Simulation summary

Task: estimate the DFT (r2SCAN) result for Ba2ZnN2 [I4/mmm].
Answer: volumetric mass density 5.43 g/cc, decomposition energy ΔE_d (compound minus competing phases) -51 meV/atom and cohesive energy per atom 3.63 eV per atom

Q: What does a hybrid's calculation of manganese's light (HSE06 ΔSCF on r2SCAN+U's structure, scaled to measurement) give for the strontium calcium fluoride Sr2CaF6 [P-3m1]?
A: The E_em(Mn²⁺) is 2.384 eV.

Q: What does DFT (r2SCAN) give for the potassium lithium titanium oxide KLiTiO3 [C2/c]?
A: The volumetric mass density is 3.14 g/cc, the decomposition energy ΔE_d (compound minus competing phases) is 2 meV/atom and the cohesive energy per atom is 5.37 eV per atom.

Q: What does DFT (r2SCAN) give for the (12-32) ordered In1.5Ga0.5O3 surface [R-3]?
A: The surface energy γ is 1.4 J/m².

Q: What does DFT (r2SCAN) give for the lead zirconium molybdenum oxide Pb16Zr15MoO48 [P1]?
A: The mean atomic volume is 14 Å3/atom.

Task: estimate the DFT (r2SCAN) result for the scandium titanium arsenide ScTiAs [P4/nmm].
Answer: heat of formation -1.1 eV per atom

Task: estimate the DFT (r2SCAN) result for Lu2RhHg intermetallic [P4/mmm].
Answer: elastic shear modulus 31 GPa and Young's modulus 85 GPa

Q: What does DFT (r2SCAN) give for Rh31Zn [Pm-3m]?
A: The mean atomic volume is 14 Å3/atom.

Q: What does HSEsol give for CsHgSbSe3 [Cmc21] (no spin)?
A: The computed smallest direct band-gap energy E_g,dir is 1.58 eV and the volumetric mass density is 5.99 g/cc.
When CsHgSbSe3 (Cmcm) is measured, the band gap is 1.6 eV (powder, diffuse reflectance).

Q: What does DFT (r2SCAN) give for the cobalt nickel arsenide CoNiAs2 [P-3m1]?
A: The elastic shear modulus is 65 GPa and the Young's modulus is 172 GPa.

Q: What does DFT (r2SCAN) give for MnFeGa2 intermetallic [Pmmm]?
A: The heat of formation is -0.2 eV per atom.

Task: estimate the DFT (r2SCAN) result for the (110) surface plane of lanthanum palladium oxide La2Pd2O5 [P4_2/m].
Answer: surface energy γ 1.3 J/m²